Calculated properties

formula & space group & case & functional & remark & result & experiment \\
\hline
AlO₃Sc perovskite(121) slab & - & - & r²SCAN & - & ionization potential 6.84 eV & - \\
CoGaRu & P6₃/mmc, no. 194 & - & OFR2 & - & density 10.11 g/cm³; states at Fermi level 1.27 per eV per atom & - \\
Mg₂Pt & I4/mcm, no. 140 & - & r²SCAN & - & energy given off on taking up N2 3.60 eV per molecule; mass that the first step takes up as N2 1.9 % & - \\
BiLi₃O₄(100) slab & P2/c, no. 13 & - & r²SCAN & - & ionization potential 4.89 eV & - \\
antiperovskite Mn₃NNi & Pm-3m, no. 221 & - & r²SCAN+DMFT at 600 K with a fixed double counting, paramagnetic & - & paramagnet's gap by DMFT 0.0 eV; largest instantaneous local moment along one axis by DMFT 3.23 μB; paramagnet's largest lasting local moment along one axis by DMFT 2.89 μB & - \\
Ga₃Mn₅(010) slab & Cmmm, no. 65 & - & r²SCAN & - & surface energy 1.38 J/m² & - \\
chalcopyrite CuInS2 & I-42d & - & HSE & - & calculated band gap 1.22 eV & band gap = 1.54 eV (direct) \\
CdSb2O5 & Pbca & - & a photovoltaic cell's simulation (drift-diffusion, with HSE06's gap and AMSET on r²SCAN's bands) & - & cell efficiency under the laser at 638 nm 0.00 % & - \\
GeScTe₄(043) slab & Cmc2₁, no. 36 & - & r²SCAN & - & surface energy 0.14 J/m² & - \\
Mg2In & P-62m & (10-11) surface & r²SCAN & - & surface energy 0.61 J/m² & - \\
wolframite-type GaO₄Ta & P2/c, no. 13 & - & HSE & - & calculated band gap 5.17 eV & band gap = 4.61 eV (powder, diffuse reflectance) \\
C15 HfW₂(211) slab & Fd-3m, no. 227 & - & r²SCAN & - & work function 4.03 eV & - \\
AsInSe & Pnma, no. 62 & - & r²SCAN & - & net moment 0.00 μB per atom & - \\
rock-salt GaN & - & - & HSE & - & calculated least direct gap 4.14 eV & GaN (hexagonal, P63mc): band gap = 3.44 eV (298 K) \\
Rb3AsS3 & P213 & (111) surface & r²SCAN & - & surface energy 0.26 J/m² & - \\
AgBaTe₃Y & Cmcm, no. 63 & - & r²SCAN+rVV10 & - & net moment 0.00 μB per atom & - \\
orthorhombic GeS & Pnma, no. 62 & - & rev-vdW-DF2 & - & calculated least direct gap 1.18 eV & smallest direct gap = 1.6 eV (single crystal, room-temperature absorption) \\
AsS₂Sb₂ & C2/m, no. 12 & - & HSE & - & calculated least direct gap 0.85 eV & - \\
Sr(N3)2 & Fddd & - & r²SCAN & - & bulk modulus 42 GPa & bulk modulus = 49.1 GPa \\
FeSc₂ & I4/mmm, no. 139 & - & r²SCAN & - & energy of formation 0.03 eV per atom & - \\
CaHgSn2As4 & I-4 & - & r²SCAN+rVV10 & - & energy of formation -0.27 eV per atom & - \\
As₃KSi₃ & Pbam, no. 55 & light: 520, lifetime: 1, gap: HSE06, bands: semilocal, electron mobility: 5100, hole mobility: 4300 & HSE06, with r²SCAN's spin-orbit correction & with an input set by hand & calculated band gap in the cell 2.02 eV & - \\
AuRh₃Zn₄ & Pmmm, no. 47 & - & r²SCAN & - & mass that the first step gives off as Zn 3.4 % & - \\
P₁₄Sr₃ & P2₁/c, no. 14 & - & r²SCAN & - & net moment 0.00 μB per atom & - \\
Mn3SnC & Pm-3m & - & r²SCAN & - & net moment 0.00 μB per atom & saturation moment per atom = 0.234 μB (cubic antiperovskite, powder, 5 K, SQUID magnetization) \\
InNa₃O₁₂P₂SiZr & Cc, no. 9 & - & r²SCAN & - & volume 13.6 Å³ per atom & - \\
Ca₃Ga₂O₆(101) slab & I4/mmm, no. 139 & - & r²SCAN & - & ionization potential 5.38 eV & - \\
MgMoN2 & P63/mmc & - & AFQMC on the volume (with the RPA's size correction) & - & bulk modulus by AFQMC 240.7 GPa; volume by AFQMC 9.68 Å³ per atom; correction by AFQMC to the volume 0.4 % & volume = 9.68 Å³/atom (298 K, diffraction) \\
Li₉O₁₆Si₂V₅ & P-1, no. 2 & - & r²SCAN+U & - & energy of formation -2.56 eV per atom & - \\
Ag₃O₁₂V₄ & P1, no. 1 & - & r²SCAN+U & - & volume 12.8 Å³ per atom & - \\
O₇P₄Se(011) slab & P-1, no. 2 & - & r²SCAN+rVV10 & - & surface energy 0.20 J/m² & - \\
Fe₃IrSc₂ & R-3m, no. 166 & - & r²SCAN+DMFT at 600 K with a fixed double counting, paramagnetic & - & paramagnet's gap by DMFT 0.0 eV; largest instantaneous local moment along one axis by DMFT 2.08 μB; paramagnet's largest lasting local moment along one axis by DMFT 1.11 μB & - \\